Simulation summary

Ga2Cd3Pt3 (Pmm2), +0.8% uniaxial strain along [001] by GGA-PBE (remark: doubtful) → lattice constant c 4.904 Å
WMoAl10 (P312), at 12 GPa by MS2 → density of states within about 0.4 eV of the Fermi level 0.161 states/eV per atom
K2WAuF6 (Fm-3m) by GGA-PBEsol → density 3.988 g/cm³, mean distance to the nearest neighbour 2.341 Å, lattice constant a 9.845 Å, mean distance from the Au site to its 6 nearest neighbours 3.016 Å
Ga5In3Se6S2 (P3m1), +2% biaxial strain in the (0001) plane by rev-vdW-DF2 (remark: doubtful: the gap is so narrow that the bands may be inverted) → hole mass (harmonic mean over directions) 0.103 m_e
ZrNb5N6 (P-3m1), on the lattice of Hf5ZrN6 by LAK → density of states within about 0.4 eV of the Fermi level 0.492 states/eV per atom
ordered Cs0.5K0.5F (P4/mmm) by GGA-PBE → mean electron mass 0.50 electron masses
PtVSe4 (P-3m1), on the lattice of SnPtSe4 by PBE+D3(BJ) → density of states within about 0.2 eV of the Fermi level 0.596 states/eV per atom, spin polarisation near the Fermi level 78.66 %, largest spin moment on one atom 1.481 μB
AgW (Cmmm) by GGA-PBE → lattice constant a 2.991 Å, lattice constant b 4.507 Å, lattice constant c 4.999 Å, density 14.38 g/cm³, mean distance to the nearest neighbour 2.705 Å
SnMg2SiO6 (R3), +3.6% uniaxial strain along [0001] by GGA-PBEsol → calculated band gap 3.2 eV
Ga2AlPAs2 (P3m1), -1.5% biaxial strain in the (11-20) plane by GGA-PBEsol → volume 21 Å³ per atom
akimotoite (MgSiO3) (R-3), +1% uniaxial strain along [0001] by GGA-PBEsol → energy relative to the unstrained cell 0.877 meV/atom, uniaxial stress, positive in tension 3.219 GPa
Pt2Si (I4/mmm), +1.6% biaxial strain in the (110) plane by PET-MAD-S 1.6 (machine-learned potential) (remark: doubtful) → volume 16 Å³ per atom [measured: unstrained Pt2Si (I4/mmm): volume = 15.49 Å³/atom (diffraction)]